Computed values

Q: What does GGA-PBE give for Ge1 N2 O1 Si1 (P2₁)?
A: The heat of formation is -1.09 eV per atom.

Task: estimate the AM05 result for Co1 Fe4 Pt5 (P4/mmm).
Answer: density of states within about 0.2 eV of the Fermi energy 0.778 states/eV per atom, spin polarization near EF -45.37 % and maximum spin magnetic moment on a single atom 2.843 μB

Task: estimate the GGA-PBE result for Co8 Mo1 Nb2 Ti1 (P-4m2).
Answer: calculated VBM–CBM gap 0.00 eV

Task: estimate the r²SCAN result for WO3 (Pm-3m) (remark: doubtful; without LO-TO splitting).
Answer: ω_max(Γ) 582 cm-1

Task: estimate the GGA-PBE result for Fe5 Ni1 (Cmmm).
Answer: density of states within about 0.2 eV of the Fermi energy 0.940 states/eV per atom, spin polarization near EF -42.67 % and maximum spin magnetic moment on a single atom 2.707 μB

Q: What does LDA give for ordered Sn₂.₅Ge₀.₅C₂ (R3m)?
A: The density ρ is 6.743 g/cc, the nearest-neighbor distance averaged over all atoms is 2.227 angstrom, the a-axis lattice constant is 3.531 angstrom, the cell length c is 48.86 angstrom and the d_avg (Sn site to first-shell neighbours) is 2.169 angstrom.

Q: What does SevenNet-0 (machine-learned potential) give for Hf1 Nb1 O8 Ti2 (Pmmm)?
A: The polycrystalline shear modulus in the Voigt-Reuss-Hill approximation is 81.23 GPa, the E_Hill is 215.8 GPa, the Poisson's ratio νH in the Hill approximation is 0.328, the longitudinal acoustic velocity (polycrystalline average) is 7.337 km/s, the isotropic aggregate VS is 3.710 km/s and the Debye temperature (elastic) is 546.9 K.

Q: What does PET-MAD-S 1.6 (machine-learned potential) give for Cs1 F1 Ge1 I2 (P4/mmm) (remark: without LO-TO splitting)?
A: The ω_max(Γ) is 141 cm-1.

Q: What does PBE+U give for F1 K1 O15 V6 (Amm2)?
A: The mean atomic volume is 11.8 A^3/atom.

Task: estimate the GGA-PBEsol result for MnP-type palladium monosilicide (Pnma) (+0.8% (010) biaxial strain).
Answer: largest Pd–ligand distance in the first coordination shell 2.892 angstrom and strain perpendicular to the (010) plane -1.184 %

Q: What does r2SCAN+D4 give for Al3B5As8 (Cm) (-1% biaxial strain in the (010) plane)?
A: The density of states within about 0.4 eV of the Fermi energy is 0.053 states/eV per atom.

Measurements on LaC2 (I4/mmm) at ambient pressure find a volume of 16.95 Å³/atom (diffraction).
Task: estimate the GGA-PBE result for tetragonal LaC2 (I4/mmm) (at 8 GPa).
Answer: mean atomic volume 15.8 A^3/atom

Task: estimate the GGA-PBE result for ordered InAs₀.₇₅Sb₀.₂₅ (Pmm2).
Answer: heat of formation -0.21 eV per atom

Q: What does PET-OMAD-S+D3(BJ) (machine-learned potential) give for ordered In₀.₂₅Ga₀.₇₅Te₀.₂₅Se₀.₇₅ (P3m1)?
A: The mean atomic volume is 25.3 A^3/atom.

Task: estimate the GGA-PBE result for cubic SZO (Pm-3m) (remark: doubtful).
Answer: hole conductivity effective mass (directional harmonic mean) 1.297 m0

Task: estimate the GGA-PBEsol result for Fe3 Ni1 O4 (Pmmm) (+2% (001) biaxial strain, out-of-plane dimension fixed).
Answer: nearest-neighbor distance averaged over all atoms 2.133 angstrom, shortest O–neighbor distance in the first coordination shell 2.122 angstrom and largest O–ligand distance in the first coordination shell 2.157 angstrom